{"compound": "Hg₆Zn₃TeS₅Se₃", "space_group": "P1, triclinic", "system": "middle impurity pair", "method": "PBEsol0", "calculated largest energy gap near the Fermi level [eV]": 1.097, "calculated HOMO-LUMO energy gap ΔEHL [eV]": 1.097}
{"compound": "YGe₂TaO₈", "space_group": "I4̄, tetragonal", "system": "neutral vacant germanium site (site 2 of 2), supercell of 24 atoms", "method": "LAK", "remark": "doubtful", "calculated largest energy gap near the Fermi level [eV]": 2.269}
{"compound": "MgCd₆Te₇ (magnesium cadmium telluride)", "space_group": "Imm2, orthorhombic", "system": "neutral lithium interstitial, supercell of 28 atoms", "method": "r2SCAN+D4", "calculated largest energy gap near the Fermi level [eV]": 1.316, "calculated HOMO-LUMO energy gap ΔEHL [eV]": 0.000}
{"compound": "MgSiO₃ perovskite", "system": "selenium at the oxygen position (4-fold site), 1 out of 24", "method": "r2SCAN+SOC", "calculated largest energy gap near the Fermi level [eV]": 4.646, "calculated HOMO-LUMO energy gap ΔEHL [eV]": 4.646, "expt.": "undoped MgSiO3 (enstatite, Pbca): band gap 8.8 eV (300 K, normal-incidence specular reflectance)"}
{"compound": "1T-TiS₂", "space_group": "P3̄m1, trigonal", "system": "sodium at the titanium position, 1 out of 9", "method": "HSE06+D3(BJ)", "calculated largest energy gap near the Fermi level [eV]": 0.798, "calculated HOMO-LUMO energy gap ΔEHL [eV]": 0.000, "expt.": "TiS2 (P-3m1): band gap 0.3 eV (give or take 0.1, an indirect gap, at an unstated temperature, by angle-resolved photoemission, on a nearly stoichiometric sample)"}
{"compound": "Cd4Zn3SeS6", "space_group": "C2", "system": "close pair", "method": "HISS", "calculated largest energy gap near the Fermi level [eV]": 2.696, "calculated HOMO-LUMO energy gap ΔEHL [eV]": 2.696}
{"compound": "LaP₂ (lanthanum phosphide)", "space_group": "Cc, monoclinic", "system": "strontium at the lanthanum position (site 3 of 4), 1 out of 8", "method": "HSE06 hybrid DFT", "calculated largest energy gap near the Fermi level [eV]": 0.915, "calculated HOMO-LUMO energy gap ΔEHL [eV]": 0.000}
{"compound": "SnZnO₂ (tin zinc oxide)", "space_group": "Pm, monoclinic", "system": "neutral antisite tin on the zinc sublattice (site 1 of 2), supercell of 32 atoms", "method": "DSH", "calculated largest energy gap near the Fermi level [eV]": 1.472, "calculated HOMO-LUMO energy gap ΔEHL [eV]": 1.472}
{"compound": "BaNi₂P₂O₈", "space_group": "R3̄, rhombohedral", "method": "BEEF-vdW", "remark": "not the ground state", "calculated largest energy gap near the Fermi level [eV]": 1.402, "calculated HOMO-LUMO energy gap ΔEHL [eV]": 1.402}
{"compound": "KAuBr₆ (potassium gold bromide)", "space_group": "P1̄, triclinic", "system": "cesium at the potassium position, 1 out of 4", "method": "MS-B86bl", "calculated largest energy gap near the Fermi level [eV]": 1.610, "calculated HOMO-LUMO energy gap ΔEHL [eV]": 1.610}
{"compound": "Al₂BP₂As", "space_group": "I4̄m2, tetragonal", "system": "zinc at the boron position, 1 out of 5", "method": "DFT-LDA", "calculated largest energy gap near the Fermi level [eV]": 1.149, "calculated HOMO-LUMO energy gap ΔEHL [eV]": 0.000}
{"compound": "ordered Cd₀.₇₅Hg₀.₂₅Te", "space_group": "P4̄m2, tetragonal", "system": "selenium at the tellurium position (next to 2 Cd and 2 Hg), Se doping level: 25%", "method": "r2SCANh", "calculated largest energy gap near the Fermi level [eV]": 1.090, "calculated HOMO-LUMO energy gap ΔEHL [eV]": 1.090, "expt.": "Cd0.75Hg0.25Te (alloy, F-43m): optical gap 1.15 eV (film, electrodeposited as x = 0.72, annealed at 300 C with Hg loss, optical absorption)"}
{"compound": "wurtz-stannite MgCu₂SiS₄", "system": "hafnium at the copper position, 1 out of 8", "method": "HSE06 hybrid DFT", "calculated largest energy gap near the Fermi level [eV]": 1.143, "calculated HOMO-LUMO energy gap ΔEHL [eV]": 1.143, "net μ_spin per cell [μ_B]": 1, "expt.": "undoped MgCu2SiS4 (orthorhombic, Pmn21): band gap 3.2 eV"}
{"compound": "H2MnP2O7", "space_group": "C2/c", "system": "Ge substituting for P, 1 in 8", "method": "HSE06 hybrid DFT", "calculated largest energy gap near the Fermi level [eV]": 2.100, "calculated HOMO-LUMO energy gap ΔEHL [eV]": 1.275, "net μ_spin per cell [μ_B]": 19, "largest local magnetic moment (spin contribution) [μ_B]": 4.376}
{"compound": "Na₂LaBiTe₄ (sodium lanthanum bismuth telluride)", "space_group": "P2/m, monoclinic", "method": "DD-r2SCANH", "calculated largest energy gap near the Fermi level [eV]": 2.084, "calculated HOMO-LUMO energy gap ΔEHL [eV]": 2.084}
{"compound": "Ba2PbB6O12", "space_group": "R-3", "system": "neutral Pb interstitial, 42-atom cell", "method": "r2SCAN+rVV10", "calculated largest energy gap near the Fermi level [eV]": 1.135, "calculated HOMO-LUMO energy gap ΔEHL [eV]": 1.135}
{"compound": "B8 MgTe", "system": "tantalum at the magnesium position, 1 out of 36", "method": "DFT-LDA", "remark": "doubtful: the moment doesn't fit the electron count, so bands are partly filled on this k-mesh", "calculated largest energy gap near the Fermi level [eV]": 0.481, "calculated HOMO-LUMO energy gap ΔEHL [eV]": 0.000, "expt.": "undoped MgTe (phase not stated): band gap 3.49 eV"}
{"compound": "SnZnSeTe", "system": "neutral vacant zinc site in a sheet, supercell of 36 atoms", "method": "HISS", "calculated largest energy gap near the Fermi level [eV]": 1.465}
{"compound": "Cu2ZnI4", "space_group": "I-42m", "system": "Ca substituting for Cu, 1 in 10", "method": "r2SCAN meta-GGA", "calculated largest energy gap near the Fermi level [eV]": 1.955, "calculated HOMO-LUMO energy gap ΔEHL [eV]": 0.000, "expt.": "Cu2ZnI4 (I-42m): band gap 3.1 eV (film, optical absorption)"}
{"compound": "orthorhombic-II HfO₂", "system": "palladium at the hafnium position, 1 out of 8", "method": "optB86b-vdW", "calculated largest energy gap near the Fermi level [eV]": 2.001, "calculated HOMO-LUMO energy gap ΔEHL [eV]": 2.001, "expt.": "undoped HfO2 (phase not stated): band gap 5.5 eV (approximate)"}
{"compound": "BaN₃Cl", "space_group": "P2₁/m, monoclinic", "system": "neutral argon interstitial, supercell of 30 atoms", "method": "HSE06 hybrid DFT", "calculated largest energy gap near the Fermi level [eV]": 5.439, "calculated HOMO-LUMO energy gap ΔEHL [eV]": 5.439}
{"compound": "ZrPtS₃Se", "space_group": "P3m1, trigonal", "system": "neutral antisite zirconium on the platinum sublattice, supercell of 24 atoms", "method": "HSE06+D3", "calculated largest energy gap near the Fermi level [eV]": 1.081, "calculated HOMO-LUMO energy gap ΔEHL [eV]": 1.081}
{"compound": "KTaO3", "space_group": "Pm-3m", "method": "HSE03", "calculated largest energy gap near the Fermi level [eV]": 3.240, "calculated HOMO-LUMO energy gap ΔEHL [eV]": 3.240, "expt.": "band gap 3.6 eV (powder, diffuse reflectance absorption spectroscopy)"}
{"compound": "Ge₇S₂Se₄Te", "space_group": "Cm, monoclinic", "system": "neutral antisite tellurium on the sulfur sublattice (site 1 of 2), supercell of 42 atoms", "method": "HSE06 hybrid DFT", "calculated largest energy gap near the Fermi level [eV]": 0.386, "calculated HOMO-LUMO energy gap ΔEHL [eV]": 0.386}